compound	symmetry	case	observed	method	theoretical band gap [eV]
Y₂La₃	-	(101̄1) surface slab, parent-cubic {733} orientation, with a thickness of about 9 Å	-	HISS	0.0
monoclinic CoMn₂S₅O	Cm, #8	-	-	hybrid DFT (HSE06)	0.0
orthorhombic Li₂FrAs(010) surface	Pmmn, #59	film 7.0 angstroms in thickness	-	TM	0.7
orthorhombic Al₄GaP₂As₃	Imm2, #44	-	-	hybrid DFT (HSE06)	2.1
tetragonal CuTi₂H₂(100) surface	I4/mmm, #139	film 6.2 angstroms in thickness	-	HSEsol	0.0
orthorhombic EuH₂(010) surface	Pnma, #62	film 7.3 angstroms in thickness	bulk EuH2 (Pnma): band gap = 1.85 eV (optical absorption)	hybrid DFT (HSE06)	1.4
fluorite-type RaF₂(111) surface	-	film 11.0 angstroms in thickness	-	HISS	8.3
tetragonal InPd₂Mg₃	P4/mmm, #123	-	-	DFT (r2SCAN)	0.0
tetragonal Au₅MgSr(100) surface	I4̄m2, #119	film 10.7 angstroms in thickness	-	hybrid DFT (HSE06)	0.0
Hf2TiCrN4	I-4m2	-	-	DFT (r2SCAN)	0.0
hexagonal AuTi₄AsN₂(112̄0) surface	P6̄m2, #187	film 7.7 angstroms in thickness	-	hybrid DFT (HSE06)	0.0
VPd2Cu	P4/mmm	(110) surface, 3.8 Å film	-	PBEsol+SOC	0.0